First-principles data

Ti2NbMoSe8 (P1), Bi substituting for Se (site 1 of 4), 1 in 32 / HSE06+D3(BJ) (remark: doubtful: it includes the strain energy of another functional's geometry) / energy of substitution: 2.36 eV
OsO$_{2}$Cl$_{2}$ (No. 139), two-dimensional crystal, 1 layer / r2SCAN+D3(BJ)-ATM / work function Φ: 7.03 eV
CaAgGe$_{2}$ (calcium silver germanide), (010) slab, about 8 Å thick (on the ordered crystal's own axes) / HISS / work function Φ: 4.19 eV
germylpotassium (No. 11) / DFT (LDA) / ΔE$_{f}$: -0.22 eV/atom
lead sulphide (010) surface (No. 11), 4.0 Å film / hybrid DFT (HSE06) / E$_{vac}$ − E$_{CBM}$: 2.84 eV [observed: PbS (Fm-3m): electron affinity = 4.6 eV (300 K)]
K2CuNbSe4 (Fddd), (100) surface, 5.7 Å film / r2SCAN+D3(BJ)-ATM / calculated minimum direct energy gap: 0.634 eV
Sr-Zr-Pd compound SrZrPd$_{2}$ (No. 123), (110) surface plane, 7.2 Å film / hybrid DFT (HSE06) (remark: doubtful: it includes the strain energy of another functional's geometry) / surface energy γ: 0.82 J/m2
Ti5VGa6 (Immm) / DFT (PBEsol) (remark: without LO-TO splitting) / highest phonon wavenumber at q = 0 (without LO–TO splitting): 295 1/cm
Cs$_{4}$TlCl$_{5}$ (cesium thallium chloride) (No. 79) / MACE-MPA-0 (machine-learned potential) / bulk modulus B: 12 GPa
wurtzite aluminium nitride (No. 186), silver on the aluminum site, 1 in 36 / hybrid DFT (HSE06) (remark: doubtful: it includes the strain energy of another functional's geometry) / energy of substitution: 8.83 eV
Nb-Co compound Nb$_{8}$Co (No. 139), (100) surface plane, 9.6 Å film / DFT (PBEsol) / DOS near E$_{F}$ (about ±0.2 eV): 1.294 states/eV per atom / spin polarization near E$_{F}$: 3.64 % / max. atomic spin moment m$_{s}$: 0.816 μ_B
Cd$_{2}$HgSe$_{3}$ (cadmium mercury selenide) (No. 146), zinc on the cadmium site (site 2 of 2), 1 in 8 / r2SCAN+D4 / energy of substitution: -0.12 eV
LaZnSi (lanthanum zinc silicide) (No. 109), (110) surface plane, 4.5 Å film / AM05 / DOS near E$_{F}$ (about ±0.2 eV): 0.649 states/eV per atom
ScInZnSe3 (Cmcm), (110) surface, 11.2 Å film / optPBE-vdW / calculated minimum direct energy gap: 1.720 eV
Ca-Zn-Al compound CaZn$_{2}$Al$_{2}$ (No. 129), (110) surface plane, 6.2 Å film / DFT (r2SCAN) / mean NN distance: 2.649 angstrom / slab thickness between the outermost nuclei: 4.680 angstrom / shortest interatomic distance: 2.466 angstrom
TaO2F (Imma), neutral Ta vacancy, 32-atom cell, from the pure elements / DFT (r2SCAN) / defect formation energy: 16.42 eV
Ir-Ni compound Ir$_{2}$Ni (No. 71), (001) surface plane, 11.7 Å film / rev-vdW-DF2 (remark: doubtful: it includes the strain energy of another functional's geometry) / surface energy γ: 3.68 J/m2
BaVNiAs$_{2}$ (barium vanadium nickel arsenide) (No. 119), copper on the nickel site, 1 in 5 / DFT (r2SCAN) / unit-cell edge length a: 4.024 angstrom / c: 13.21 angstrom / mean dopant–neighbour distance over the 4 closest atoms: 2.478 angstrom / per-atom volume change ΔV/V$_{0}$: 0.775 %
Sc$_{2}$S$_{2}$Se (100) surface (No. 71), 14.9 Å film / GAM / ionisation energy: 5.13 eV
Ir-Rh compound Ir$_{5}$Rh$_{3}$ (No. 65) / v2-sregTM / DOS near E$_{F}$ (about ±0.4 eV): 1.098 states/eV per atom
SrPuO4 (R-3m), neutral O vacancy (10-fold site), 24-atom cell / HSE12s / total magnetic moment per cell: 10 μ_B / max. atomic spin moment m$_{s}$: 2.755 μ_B
wurtzite InP (P63mc) / DD-PBE0 / calculated widest gap in the density of states around E$_{F}$: 1.220 eV / calculated gap between the highest occupied and lowest unoccupied levels: 1.220 eV [observed: InP (wurtzite, P63mc): band gap = 1.49 eV (nanostructure, 10 K, transient Rayleigh scattering)]
AuBa$_{2}$S$_{2}$Cl (No. 12) / DFT (LDA) (remark: doubtful: the cells may differ in a second way, such as a distortion that only some of them made, so their differences needn't come from the stated change) / directionally averaged hole effective mass (harmonic mean): 1.553 m0
InAu$_{2}$BSe$_{4}$ (No. 82) / DFT (PBEsol) / average volume per atom: 22.6 Å³ per atom